Simulation summary

compound, symmetry, case, experiment, theory, remark, volume per atom [Å³/atom]
GaIn2PSb2, I-4m2, +1% uniaxial strain along [001], -, PET-OMAD-S (machine-learned potential), -, 29.4
GeNiPt3Si3, Pm, -, -, DFT-PBE, -, 15.0
Ga5AlAs6, Cm, +1% biaxial strain in the (001) plane, -, CHGNet 0.3.0 (machine-learned potential), -, 23.9
Ba3O7RhSb, I4mm, -, -, optB88-vdW, -, 15.6
N3Nb2Ta, Pmn21, -, -, DFT-r2SCAN, -, 10.8
AlGaSb2, P-4m2, -, -, WC, -, 28.9
AlCr4CuS8, F-43m, -1.5% biaxial strain in the (001) plane, -, DFT-PBE, -, 17.4
Ta4Co6AgCu, Cm, -, -, PET-OMat-S (machine-learned potential), -, 13.5
double perovskite Ba2CaIrO6, -, +1.6% uniaxial strain along [001], "unstrained Ba2CaIrO6 (Fm-3m): volume = 14.63 Å³/atom (298 K, diffraction)", PET-OMat-S (machine-learned potential), not the ground state, 15.3
GaIn3O6, R3, -3% biaxial strain in the (0001) plane, -, PET-OMAD-S (machine-learned potential), -, 11.6
SiGe, Imm2, -, -, DFT-PBE, -, 22.0
K2NaNb3Se9, P3m1, -, -, MACE-MPA-0+D3(BJ) (machine-learned potential), -, 26.4
AlGa3O6, R3, +1.5% biaxial strain in the (0001) plane, -, GFN1-xTB (tight binding), -, 10.5
stannite copper zinc germanium selenide, -, -, volume = 21.73 Å³/atom (diffraction), DFT-PBEsol, -, 21.5
O4SiSn, C2/m, -, -, DFT-PBEsol, -, 19.2
GeO3Ti, Amm2, -, -, MACE-MPA-0 (machine-learned potential), -, 12.5